DFT results

crystal; space group; case; functional; remark; result; measured
Ba3ZrTi2O9; Pmm2; under 1.5 GPa; DFT (PBE); -; calculated energy gap 2.10 eV; -
Cu2Sb; P4/nmm; -0.5% uniaxial strain along [110]; AM05; -; volume 15.7 Å³/atom; unstrained Cu2Sb (P4/nmm): volume = 16.28 Å³/atom (diffraction)
As3SbSeTe5; Cm; -; DFT (PBE); -; As-site bond length averaged over the 6 nearest neighbours 2.922 Å; -
Mn2OTe; P3m1; -; DFT (PBE); -; "lattice parameter along the a axis 3.578 Å; c 6.984 Å; volumetric mass density 5.434 g/cm3; average distance from each atom to its closest neighbor 2.181 Å"; -
cubic strontium hafnate; -; -; PBE0@PBE; -; calculated energy gap 6.26 eV; band gap = 6.1 eV (cubic perovskite)
SnPtS2Se2; P3m1; shear strain of +1.12% between the [11-20] and [0001] directions; PBE0@PBE; -; calculated energy gap 1.22 eV; -
ordered Ga0.5In1.5O3; R3; -; HSE06@PBE; -; calculated energy gap 3.15 eV; -
KLaTi2O6; P4/mmm; uniaxial [100] strain of +1.5%; DFT-LDA; -; "c 7.716 Å; volumetric mass density 5.301 g/cm3; average distance from each atom to its closest neighbor 2.077 Å; d_min(K–first shell) 2.740 Å; maximum distance from K to its first-shell neighbors 2.862 Å; ⟨ε_⊥⟩ -0.337 %"; -
LiAgSe; F-43m; -; MACE-MPA-0 (machine-learned potential); -; "modulus of rigidity (Hill average) 14.52 GPa; E_VRH 39.17 GPa; elastic stiffness c11 61.06 GPa; elastic stiffness c12 34.31 GPa; elastic stiffness c44 15.34 GPa; polycrystalline Poisson's ratio ν (Hill average) 0.349"; -
CrNiTe2; R3m; -; DFT (PBE); -; magnetization M 0.71 μB/atom; -
delta-molybdenum mononitride; P63mc; biaxially strained by -1% in the (0001) plane; DFT-LDA; -; out-of-plane strain normal to (0001) 0.632 %; -
AlNO4; I-4; -; DFT (PBEsol); -; "modulus of rigidity (Hill average) 27.13 GPa; E_VRH 69.14 GPa; elastic stiffness c11 100.4 GPa; elastic stiffness c12 10.81 GPa; elastic stiffness c13 42.96 GPa"; -
SiGe; R-3m; +2% biaxial strain in the (10-10) plane; PET-OMat-S (machine-learned potential); -; lowest optical phonon frequency at Γ (imaginary shown as negative) 85.02 cm^-1; -
ordered Sn0.375Si0.125Ge0.5; R3; biaxially strained by +1% in the (0001) plane; DFT (PBE); -; volume 25.4 Å³/atom; -
AlGaO3; R3c; ε_biax = +2% in the (11-20) plane, all other strains zero; HSE06@PBE; -; calculated energy gap 5.24 eV; AlGaO3 (alloy, R-3c): band gap = 6.45 eV (film, XPS energy-loss onset)
SrPbSn2O6; P4/mmm; -; WC; doubtful: it includes the strain energy of another functional's geometry; formation energy per atom -1.83 eV per atom; -